VS$_2$, nanosheet, bilayer, 180° twist, S on top of V | PBEsol | net moment: 0.21 μB per atom
YNiCo (No. 74) | PBEsol | net moment: 0.28 μB per atom
Sn2ZrRuO6 (R3m) | PBEsol | net moment: 0.20 μB per atom
BaSrTiRuO$_6$ (No. 123), (2,2) superlattice | LDA (remark: doubtful) | net moment: 0.01 μB per atom
FeCoNi (No. 107) | r2SCAN+rVV10 | net moment: 1.76 μB per atom [lab value: Fe0.3333Co0.3333Ni0.3333 (alloy, Fm-3m): saturation moment per atom = 1.7 μB (5 K, SQUID magnetometry)]
Fe6NiPt (P4/mmm), 2 + 2 superlattice | WC | net moment: 2.10 μB per atom
Mn$_2$NiCuBiSb (No. 25), (1,1) superlattice | SCAN | net moment: 1.50 μB per atom
CoCu (No. 123), (1,1) superlattice | PBE | net moment: 0.86 μB per atom